Computed values

Mo3PbO8 (Immm) by SevenNet-l3i5 (machine-learned potential) → volume per atom 13.1 Å^3/atom
Cs2SnBrClI2 (C2/m) by PBEsol → volume per atom 43.0 Å^3/atom
CaPdP (Pmc2_1) by vdW-DF2 → volume per atom 21.4 Å^3/atom
Sc5GeTe4 (I4/m) by PET-OMat-S (machine-learned potential) → volume per atom 24.9 Å^3/atom
Ag2SiSe3 (P21/c) by PBEsol → volume per atom 23.3 Å^3/atom
Ti2WAl (Fm-3m) by r²SCAN → volume per atom 15.9 Å^3/atom
ordered Ba0.25Sr0.75S (P6_3/mmc) by MACE-MPA-0 (machine-learned potential) → volume per atom 29.4 Å^3/atom
Cu2ZnGeS2Te2 (P1) by r²SCAN → volume per atom 22.5 Å^3/atom
La4BiAsPTe (P2/m) by r²SCAN → volume per atom 32.0 Å^3/atom
NpTe (Pm-3m) by PBEsol → volume per atom 25.2 Å^3/atom
Sr3SeTe2 (P-3m1) by r²SCAN → volume per atom 35.3 Å^3/atom
FrSeO2F (P2_1/m) by r²SCAN+D3(BJ)-ATM → volume per atom 23.5 Å^3/atom
ordered Ga0.5Al0.5N (Pna2_1) by HSE06 → volume per atom 10.9 Å^3/atom
fluorite-type PtSn2 by MACE-MPA-0 (machine-learned potential) → volume per atom 23.5 Å^3/atom [experiment: volume = 22.19 Å³/atom (diffraction)]
AlPS3Se (P1) by r²SCAN → volume per atom 23.7 Å^3/atom
MoIr (P4/mmm) by r²SCAN+SOC → volume per atom 14.8 Å^3/atom [experiment: MoIr (Pmma): volume = 14.64 Å³/atom (diffraction)]